At the GLLB-SC level, WS2 (space group P63/mmc) shows a harmonic mean of the directional hole effective masses of 0.660 m_0. In experiments on WS2 (single layer, P63/mmc), the hole mass is 0.39 m_e (monolayer, film, 300 K, parabolic fit of ARPES bands).
At the TPSS level, HfSi2C3 (space group P63mc, hexagonal) shows a harmonic mean of the directional hole effective masses of 0.496 m_0.
According to PBE, tetragonal PbTiO3 (space group P4mm) has a harmonic mean of the directional hole effective masses of 0.598 m_0.
At the PBEsol level, InAl3As2P2 (space group Amm2) (3 + 3 superlattice) shows a harmonic mean of the directional hole effective masses of 0.257 m_0.
According to PBEsol, Cs2Na2TeS (space group P4mm) (1 + 1 superlattice) has a harmonic mean of the directional hole effective masses of 1.072 m_0.
According to PBEsol, AlGaPAs (space group P-4m2, tetragonal) (4 + 4 superlattice) has a harmonic mean of the directional hole effective masses of 0.235 m_0.
According to PBE, ordered Al0.5Ga0.5N (space group Pmn21, orthorhombic) (4 + 4 superlattice) has a harmonic mean of the directional hole effective masses of 0.560 m_0.
According to r²SCAN, SrSeS (space group Cmme, orthorhombic) (2 + 2 superlattice) has a harmonic mean of the directional hole effective masses of 0.843 m_0.
At the PBE level, ordered Al0.5Ga0.5Sb (space group P-4m2, tetragonal) shows a harmonic mean of the directional hole effective masses of 0.067 m_0.
At the PBE level, NaAgCl2 (space group P4/mmm, tetragonal) (3 + 3 superlattice) shows a harmonic mean of the directional hole effective masses of 0.812 m_0.
According to GFN1-xTB (tight binding), WSeS (space group P-3m1, trigonal) (4 + 4 superlattice) has a harmonic mean of the directional hole effective masses of 1.016 m_0.
According to optB88-vdW, Th2N2BrCl (space group P4mm, tetragonal) (1 + 1 superlattice) (remark: doubtful) has a harmonic mean of the directional hole effective masses of 1.173 m_0.
At the LDA level, InGaAl2P4 (space group Pm, monoclinic) (1 + 1 superlattice) shows a harmonic mean of the directional hole effective masses of 0.343 m_0.
At the PBE level, ScBN2 (space group P3m1, trigonal) shows a harmonic mean of the directional hole effective masses of 1.006 m_0.
At the PBE level, ordered GaP0.5As0.5 (space group Pmn21, orthorhombic) shows a harmonic mean of the directional hole effective masses of 0.124 m_0.
According to PBE, CuPt-ordered Ga0.5Al0.5As (space group R3m, rhombohedral) has a harmonic mean of the directional hole effective masses of 0.149 m_0.